DFT results

When an atomically thin sheet of Al2GaInSe6 is calculated with optB88-vdW, the hole mass (harmonic mean over directions) is 0.510 m_e.

We ran rev-vdW-DF2 on AsB6N5 [R32, no. 155] and found that its formation energy is -0.72 eV/atom.

When AlB3Sb4 [P-43m, no. 215] (+4.5% [001]/[110] shear strain) is calculated with PBEsol (remark: doubtful: it includes the strain energy of another functional's geometry), the energy relative to the unstrained cell is 8.175 meV/atom.

We ran PBEsol on V2NiGaN [P4/mmm] and found that its volume is 11.3 Å³/atom.

When Al2Sn2Sr3 [Immm, no. 71] (+1.5% equibiaxial strain in (001)) is calculated with PBEsol, the lattice constant a is 4.528 Å, the lattice constant b is 4.960 Å, the lattice constant c is 19.68 Å, the density is 4.164 g/cm³, the mean distance to the nearest neighbour is 2.985 Å and the shortest distance from Sn to its first shell of neighbours is 2.729 Å. Experiment gives Al2Sn2Sr3 (Immm) a = 4.465, b = 4.944, c = 19.795 Å (diffraction, on the paper's own axes).

When Mn2SeTe [Cm, no. 8] (+1% equibiaxial strain in (010)) is calculated with PET-OMat-S (machine-learned potential) (remark: doubtful), the energy relative to the unstrained cell is 1.251 meV/atom and the mean in-plane stress, positive in tension is 0.618 GPa.

When h-boron nitride (ε_[0001] = +3%, uniaxial) is calculated with optB88-vdW, the calculated smallest direct gap is 3.545 eV. In the lab, BN (hexagonal (h-BN), P63/mmc) shows a smallest direct gap of 6.45 eV (film, doped, 300 K, photocurrent excitation spectroscopy).

We ran PBEsol on LiMn3O6Rb [C2, no. 5] and found that its formation energy is -1.70 eV/atom.